{"compound": "TaMo5", "space_group": "P2/m", "method": "CHGNet 0.3.0 (machine-learned potential)", "lowest ω_opt(Γ) (< 0 if imaginary) [cm⁻¹]": 62.77}
{"compound": "Ge₆SiC", "space_group": "P3m1", "system": "-0.75% biaxial strain in the (0001) plane", "method": "HISS", "calculated energy band gap [eV]": 0.00}
{"compound": "RbNaCdO2", "space_group": "C2/m", "method": "MACE-MPA-0 (machine-learned potential)", "V/N [A^3/atom]": 19.0}
{"compound": "LaCuO₂ (lanthanum copper oxide)", "space_group": "P6₃/mmc", "system": "+0.5% biaxial strain in the (0001) plane", "method": "PET-MAD-S 1.6 (machine-learned potential)", "V/N [A^3/atom]": 18.0, "measured": "unstrained LaCuO2 (R-3m): volume 18.10 Å³/atom (diffraction)"}
{"compound": "CdSiN₂", "space_group": "I-42d", "system": "at 15 GPa", "method": "DFT (r2SCAN)", "static ε_r": 9.8}
{"compound": "RbAg₃Se₂ (rubidium silver selenide)", "space_group": "P-3m1", "system": "on the lattice of CsAg3Se2", "method": "hybrid DFT (HSE06)", "calculated E_g (direct) [eV]": 2.991}
{"compound": "Ba₂ScFeO₆ (barium scandium iron oxide)", "space_group": "Fm-3m", "method": "AM05", "remark": "not the ground state", "lowest ω_opt(Γ) (< 0 if imaginary) [cm⁻¹]": 125.9}
{"compound": "Zn2CdC3N6", "space_group": "C2/m", "method": "DFT (PBEsol)", "V/N [A^3/atom]": 11.3}
{"compound": "BaSrCu2S2F2", "space_group": "P4mm", "system": "+3.6% shear strain between [110] and [001]", "method": "hybrid DFT (HSE06)", "calculated E_g (direct) [eV]": 2.898}
{"compound": "MgAg₂ZrSe₄ (magnesium silver zirconium selenide)", "space_group": "I-42m", "method": "CAM-B3LYP", "calculated E_g (direct) [eV]": 5.336}
{"compound": "In2PSb", "space_group": "I-42d", "method": "hybrid DFT (HSE06)", "heat of formation [eV atom⁻¹]": -0.26}
{"compound": "BaSrSbF", "space_group": "P4/nmm", "system": "on the lattice of BaSrBiF", "method": "EV93", "remark": "doubtful", "average ε_∞": 6.401, "directionally averaged long-wavelength refractive index": 2.530}
{"compound": "Sc-Ru-Ga compound ScRuGa", "space_group": "P-62m", "method": "DFT (PBEsol)", "remark": "without LO-TO splitting", "highest phonon wavenumber at q = 0 (without LO–TO splitting) [cm⁻¹]": 311}
{"compound": "MnNi₅P (manganese nickel phosphide)", "space_group": "P4/mmm", "method": "PBEsol+SOC", "electronic density of states near the Fermi level (within about 0.2 eV) [states/eV per atom]": 0.425, "maximum local spin moment [Bohr magnetons]": 3.320, "magnitude of the largest atomic orbital magnetic moment [Bohr magnetons]": 0.014}
{"compound": "Cd₂Zn₅Se₇ (cadmium zinc selenide)", "space_group": "R3m", "method": "HSE12s", "calculated E_g (direct) [eV]": 1.949}
{"compound": "GaSBr", "space_group": "C2/m", "system": "on the lattice of AlSBr", "method": "HSE06+D3", "calculated energy band gap [eV]": 3.56}
{"compound": "Rh-Pd-Zn compound Rh₂PdZn₃", "space_group": "P4/mmm", "system": "-0.5% biaxial strain in the (100) plane", "method": "PET-OMat-S (machine-learned potential)", "V/N [A^3/atom]": 13.9}
{"compound": "Mg₂SnGeN₄", "space_group": "I-4", "method": "hybrid DFT (HSE06)", "average electron effective mass [m₀]": 0.22}
{"compound": "Cr-Rh-Sn compound CrRh₂Sn", "space_group": "I4/mmm", "system": "-1% uniaxial strain along [110]", "method": "rev-vdW-DF2+SOC", "electronic density of states near the Fermi level (within about 0.4 eV) [states/eV per atom]": 0.603, "maximum local spin moment [Bohr magnetons]": 2.766, "magnitude of the largest atomic orbital magnetic moment [Bohr magnetons]": 0.019}
{"compound": "Mo-Ag-Zn compound MoAgZn₂", "space_group": "P4/mmm", "method": "DFT (r2SCAN)", "electronic density of states near the Fermi level (within about 0.2 eV) [states/eV per atom]": 0.305, "⟨v_F⟩ [10⁵ m/s]": 7.645, "Drude plasma energy ħω_p averaged over directions [eV]": 5.950, "bare in-plane plasma frequency ω_p,ab [eV]": 6.235, "bare c-axis plasma frequency ω_p,c [eV]": 5.337, "orientation-averaged ρλ product [10⁻¹⁶ Ω m²]": 11.82}
{"compound": "MoW₃O₈ (molybdenum tungsten oxide)", "space_group": "Pm-3m", "method": "SevenNet-l3i5 (machine-learned potential)", "V/N [A^3/atom]": 11.0}
{"compound": "Ag₂SnPbBr₆ (silver tin lead bromide)", "space_group": "Cm", "system": "+2% biaxial strain in the (001) plane", "method": "SevenNet-0 (machine-learned potential)", "V/N [A^3/atom]": 39.1}
{"compound": "Fe₆AlGaSi₄ (iron aluminum gallium silicide)", "space_group": "I4/mmm", "system": "-1.5% uniaxial strain along [001]", "method": "DFT (r2SCAN)", "a [Å]": 3.910, "c-axis length [Å]": 16.47, "density ρ [g/cm³]": 7.175, "⟨d_NN⟩ [Å]": 2.358, "shortest Ga–neighbor distance in the first coordination shell [Å]": 2.454, "maximum distance from Ga to its first-shell neighbors [Å]": 2.765}
{"compound": "Pb₂SiC₃", "space_group": "P3m1", "method": "r2SCAN+rVV10", "remark": "doubtful: it includes the strain energy of another functional's geometry", "heat of formation [eV atom⁻¹]": 1.14}
{"compound": "Mg2Ga2S2Se3", "space_group": "P-3m1", "method": "HSE06+D3", "V/N [A^3/atom]": 22.1}
{"compound": "BiAsSe₃", "space_group": "R3m", "system": "at 3 GPa", "method": "r2SCAN+D3(BJ)", "remark": "without LO-TO splitting", "highest phonon wavenumber at q = 0 (without LO–TO splitting) [cm⁻¹]": 228}
{"compound": "Cu-In-Au-Sn compound Cu₂InAuSn₂", "space_group": "P-4m2", "method": "r2SCAN+rVV10", "electronic density of states near the Fermi level (within about 0.2 eV) [states/eV per atom]": 0.338}
{"compound": "scandium niobate", "space_group": "C2/m", "method": "DFT (r2SCAN)", "aggregate compressional wave velocity V_P [km s⁻¹]": 7.667, "shear sound speed (polycrystalline) [km s⁻¹]": 3.657, "Debye temperature derived from elastic moduli [K]": 510.9}
{"compound": "In-Pt-Ag compound In₂PtAg", "space_group": "P4/mmm", "method": "SevenNet-l3i5 (machine-learned potential)", "remark": "doubtful: it relaxed to a cell whose proportions differ from the given one's by over 8%", "heat of formation [eV atom⁻¹]": -0.20}
{"compound": "Sr₂Cu₂CdO₂Se₂", "space_group": "I4/mmm", "method": "hybrid DFT (HSE06)", "average electron effective mass [m₀]": 0.18}
{"compound": "α-SnS", "space_group": "Pnma", "system": "+3% biaxial strain in the (001) plane, other dimensions held", "method": "WC", "calculated E_g (direct) [eV]": 1.367, "measured": "unstrained SnS (orthorhombic, Pnma): smallest direct gap 1.3 eV (approximate)"}
{"compound": "SrPbO₂ (strontium lead oxide)", "space_group": "Pmc2₁", "method": "DFT-LDA", "average electron effective mass [m₀]": 0.26}